| crystal | symmetry | case | method | result | expt. |
|---|---|---|---|---|---|
| 2H delafossite AlAuO2 | - | - | r2SCAN | electron DOS mass 0.73 m₀; density of states effective mass of holes mdh 5.65 m₀; minimum interband spacing to the next-higher band over near-edge electron states 1.45 eV; electron effective mass in the lightest direction 0.29 m₀; maximum directional electron effective mass 1.23 m₀; energy separation between the CBM and the opposite-spin conduction band edge 0.00 eV | - |
| (1 1 1)-oriented Al3Hf3C surface | Fd-3m, cubic | - | the study of adsorption in HSE06 (starting from r2SCAN's structures) | ΔE_H* (HSE06) -1.52 eV | - |
| CsAu2Bi2 | I4/mmm | (112) surface | r2SCAN+rVV10 | WF 3.55 eV | - |
| AlCdAsSe | R3m, rhombohedral | - | a search for surface states (r2SCAN) | calculated extent of unoccupied surface states into the band gap 0.00 eV; calculated energy by which filled surface states extend into the bandgap 0.00 eV; calculated part of the energy gap Eg taken up by surface states 0.00 eV | - |
| Cr11Si24Te | C2, monoclinic | without spin polarization | r2SCANh | D_calc 5.24 g/cc | - |
| (1 3 0)-oriented Hf3Se surface | Cmcm, orthorhombic | - | r2SCAN | WF 3.86 eV | - |
| UGe3 | C2/m, monoclinic | - | r2SCAN | magnetic moment 0.00 μB/atom | - |
| (1 0 0)-oriented orthorhombic Cr2B surface | - | - | r2SCAN | γ_surf 3.30 J m-2 | - |
| (1 0 0)-oriented Ag2H3C6O4SCl surface | P21/c, monoclinic | - | the study of adsorption in HSE06 (starting from r2SCAN+rVV10's structures) | adsorption energy E_ads of CO calculated with the HSE06 hybrid functional -0.01 eV | - |
| Al2Nb5C3 | R-3m, rhombohedral | - | r2SCAN | average volume per atom 13.9 Å³ per atom | - |
| TaHfN | P4/nmm, tetragonal | - | r2SCAN | elongation of the Wulff shape 1; Wulff shape flatness 1.058; area fraction of the dominant facet family in the Wulff shape 43 %; Wulff-averaged surface energy 2.12 J m-2; formation energy of a 5-nanometer particle -0.978 eV/atom; Wulff crystal sphericity 0.87 | - |
| Ni4MgO8 | R-3m, rhombohedral | - | r2SCAN | largest atomic magnetic moment 1.67 μB; magnetization 0.00 T; energy change from FM to the most stable non-FM ordering -9 meV per magnetic atom | - |
| ramsdellite TiO2 | Pnma | (100) surface | r2SCAN | γ_surf 0.65 J m-2 | TiO2 (rutile, P42/mnm): mean surface energy = 2.2 J/m² (calorimetry) |
| ordered CuInTe0.5S1.5 | C2, monoclinic | - | r2SCAN | D_calc 5.18 g/cc; decomposition energy ΔEd (compound minus competing phases) 29 meV atom⁻¹; cohesion energy 3.51 eV/atom | - |
| TiHfC | C2/m, monoclinic | niobium dissolved at low concentration | r2SCAN | solution energy of Nb 0.25 eV; enthalpy of solution of Nb at saturation 0.25 eV; Nb-induced volume change per dopant atom -3.0 Å³ | - |
| Li2ZnBr4 | Pnma | - | r2SCAN+rVV10 | average volume per atom 24.0 Å³ per atom | volume = 24.79 Å³/atom (diffraction) |